Calculated properties

formula & space group & system & theory & remark & result & experimental value \\
\hline
PdNiSi$_2$ & #11 & biaxial ε$_∥$ = +0.75%, (001) plane & PET-MAD-S 1.6 (machine-learned potential) & - & V/N 13 Å³/atom & - \\
CdNi$_2$Cl$_6$ & - & 2D slab & SCAN & - & largest single-site spin moment (m$_{max}$) 1.586 μB & - \\
cubic BaTiO$_3$ & - & - & DFT (PBEsol) & - & formation enthalpy -3.2 eV atom⁻¹ & BaTiO3 (α): formation enthalpy -1651.8 kJ/mol (298 K) \\
InGaPSb & R3m & - & DFT (PBEsol) & - & lowest zone-centre optic mode frequency (negative when imaginary) 46.67 cm-1 & - \\
V2CO & R-3m & - & AM05 & doubtful: it includes the strain energy of another functional's geometry & formation enthalpy -1.2 eV atom⁻¹ & - \\
MgSiN2 & P3m1 & - & PET-OMat-S (machine-learned potential) & without LO-TO splitting & ω$_{max}$(Γ) 1012 cm-1 & MgSiN2 (wurtzite-derived orthorhombic, Pna21): highest zone-centre phonon 1026 cm⁻¹ (powder, Raman) \\
4H-SiC & P63mc & +1.5% biaxial strain in the (0001) plane & DFT (PBE) & - & calculated E$_g$ (direct) 3.340 eV & unstrained SiC (3C, F-43m): smallest direct gap 6.0 eV (298 K) \\
MoVSn2Se8 & Pm & - & LAK & - & density of electronic states g(E) within roughly 0.4 eV on either side of the Fermi level 0.330 states/eV per atom & - \\
In$_2$AlAsSb$_2$ & #12 & - & DFT (PBE) & - & V/N 27 Å³/atom & - \\
Mo$_7$CrN$_8$ & #25 & - & MACE-MPA-0 (machine-learned potential) & - & incompressibility 403 GPa & - \\
InPS$_4$ & #82 & uniaxially strained by +1% along [100] & DFT (PBE) & doubtful & hole conductivity effective mass (directional harmonic mean) 0.954 m_0 & - \\
cubic BaPbO$_3$ & - & - & PET-OMat-S (machine-learned potential) & - & VRH shear modulus G 62.13 GPa; Young's modulus E in the Hill approximation 154.6 GPa; stiffness matrix element C11 201.4 GPa; stiffness matrix element C12 50.26 GPa; stiffness matrix element C44 54.50 GPa; ν$_H$ 0.244 & - \\
GaAl$_2$N$_3$ & #156 & - & DFT-LDA & - & conduction-band effective mass 0.33 m_0 & - \\
Pt$_2$SSe$_3$ & #6 & ordering with Pm symmetry, 42% of pairs unlike & DFT-LDA & - & density of electronic states g(E) within roughly 0.4 eV on either side of the Fermi level 0.289 states/eV per atom; energy relative to the P2/m ordering -1.395 meV per atom & - \\
OsAgS$_3$ & #161 & biaxial ε$_∥$ = +2%, (0001) plane & DFT (PBE) & - & strain component in the direction normal to (0001) -3.525 % & - \\
ZrAgZnC$_2$ & #119 & at 6 GPa & DFT (PBE) & - & lowest zone-centre optic mode frequency (negative when imaginary) -38.98 cm-1 & - \\
PdPTe & #8 & - & MACE-MPA-0 (machine-learned potential) & doubtful: it relaxed to a cell whose proportions differ from the given one's by over 8% & incompressibility 74 GPa & - \\
Al$_4$GaN$_5$ & #160 & - & PET-MAD-S 1.6+D3(BJ) (machine-learned potential) & - & incompressibility 197 GPa & - \\
NiO & Fm-3m & +2.4% biaxial strain in the (001) plane, other dimensions held & rigid-ion Morse (force field) & not the ground state & energy relative to the unstrained structure 13.68 meV per atom; direction-averaged in-plane stress σ$_{ip}$ (positive for tension) 9.168 GPa & - \\
MoCo & #187 & - & r2SCAN meta-GGA & - & density of electronic states g(E) within roughly 0.2 eV on either side of the Fermi level 0.991 states/eV per atom; ⟨v$_F$⟩ 3.957 10⁵ m/s; spin polarization near E$_F$ -14.04 %; largest single-site spin moment (m$_{max}$) 1.046 μB & - \\
Ga$_4$SbN$_3$ & #215 & - & PBEsol+D3 & - & density of electronic states g(E) within roughly 0.2 eV on either side of the Fermi level 0.251 states/eV per atom & - \\
Cu$_2$NiAl & #225 & cell parameters taken from Cu$_2$NiSn & optB88-vdW & - & density of electronic states g(E) within roughly 0.2 eV on either side of the Fermi level 0.481 states/eV per atom; ⟨v$_F$⟩ 7.270 10⁵ m/s; largest single-site spin moment (m$_{max}$) 0.000 μB & - \\
CaCuGaP$_2$ & #119 & - & PET-OMat-S (machine-learned potential) & - & stiffness matrix element C44 3.53 GPa & - \\
RuIr$_3$Ni$_2$Si$_3$ & #156 & uniaxially strained by -1% along [0001] & DFT (PBEsol) & - & calculated electronic band gap 0.0 eV & - \\